Ti3WS3Se5 (space group Pm, no. 6) | vdW-DF | volume per atom: 23.0 A^3/atom
SnHfSe4 (space group P-4m2, no. 115) | r²SCAN (remark: doubtful: it includes the strain energy of another functional's geometry) | heat of formation: -0.70 eV/atom
Ga5AsSb4 (space group P4/mmm, no. 123) | DFT-LDA | density: 7.198 g cm⁻³ | avg. NN distance rNN: 2.942 angstrom | lattice parameter along the a axis: 3.641 angstrom | length of lattice vector c: 15.85 angstrom | mean bond length between the Ga site and its 14 nearest neighbours: 3.222 angstrom
2H-SiC (space group P63mc, no. 186), input structure: wurtzite (B4) | PBEsol+D3(BJ) | volume per atom: 10.3 A^3/atom; vs experimental value: volume = 10.34 Å³/atom (diffraction)
zinc-blende AlAs (space group F-43m, no. 216), ε_biax = +1% in the (001) plane | GFN1-xTB (tight binding) | strain energy per atom: 0.985 meV atom⁻¹ | average in-plane stress (tensile positive): 0.722 GPa
Cu (space group I4/mmm, no. 139), at 9 gigapascals | DFT-LDA | volume per atom: 10.7 A^3/atom; vs experimental value: Cu (Fm-3m) at ambient pressure: volume = 11.49 Å³/atom (180 K, diffraction)
ZrSSe (space group P3m1, no. 156) | DFT-LDA | calculated band gap Eg: 0.39 eV; vs experimental value: ZrSSe (alloy, P-3m1): band gap = 1.32 eV (optical absorption)
HgCdS2 (space group Cm, no. 8) | Stillinger-Weber (force field) | isotropic shear modulus μ (Hill approximation): 32.22 GPa | Hill-averaged Young's modulus: 82.90 GPa | ν_VRH: 0.286 | longitudinal wave speed cL in a polycrystal: 4.145 km s⁻¹ | transverse elastic wave velocity in the polycrystal: 2.268 km s⁻¹ | Debye temperature from elastic wave velocities: 257.5 K
WMo3S8 (space group Pmm2), -0.75% biaxial strain in the (010) plane | r²SCAN+D3(BJ) | maximum first-shell W–neighbour separation r_max: 2.398 angstrom | out-of-plane strain ε⊥ for the (010) orientation: 0.280 %
PbZrSr2O6 (space group Amm2, no. 38) | GGA-PBE (remark: doubtful: it includes the strain energy of another functional's geometry) | heat of formation: -2.44 eV/atom
AlB3N4 (space group P-4m2, no. 115), ε_biax = -3% in the (110) plane | GFN1-xTB (tight binding) | directional harmonic mean hole mass ⟨1/mh*⟩⁻¹: 1.324 m0 | strain energy per atom: 23.73 meV atom⁻¹ | average in-plane stress (tensile positive): -18.42 GPa
SnNiCuAu (space group Pmn21, no. 31) | GGA-PBE | density: 11.66 g cm⁻³ | avg. NN distance rNN: 2.698 angstrom | lattice parameter along the a axis: 4.434 angstrom | unit cell dimension b: 4.760 angstrom | length of lattice vector c: 5.910 angstrom | mean bond length between the Au site and its 12 nearest neighbours: 2.823 angstrom